Calculated properties

evGW0 from r2SCAN run on monoclinic Ba3CaP2Br2 (space group #8) finished: least direct gap by evGW0 = 2.68 eV
evGW0 from PBE run on scrutinyite-type tin dioxide finished: least direct gap by evGW0 = 3.55 eV [measured: SnO2 (Pbcn): band gap 3.74 eV (film, optical transmission)]
evGW0 from r2SCAN run on ilmenite-type NaNbO3 (space group R-3) finished: least direct gap by evGW0 = 6.66 eV [measured: NaNbO3 (Pbcm): smallest direct gap 4.45 eV (295 K, spectroscopic ellipsometry)]
evGW0 from r2SCAN run on cubic Y2O3 (space group Ia-3) finished: least direct gap by evGW0 = 6.46 eV [measured: band gap 5.6 eV (approximate)]
evGW0 from r2SCAN run on tetragonal NaGaS2 (space group #122) finished: least direct gap by evGW0 = 4.73 eV
evGW0 from r2SCAN run on monoclinic KInI2Br2 (space group #9) finished: least direct gap by evGW0 = 5.28 eV
evGW0 from PBE run on cubic LiNbRhIn (space group #216) finished: least direct gap by evGW0 = 1.23 eV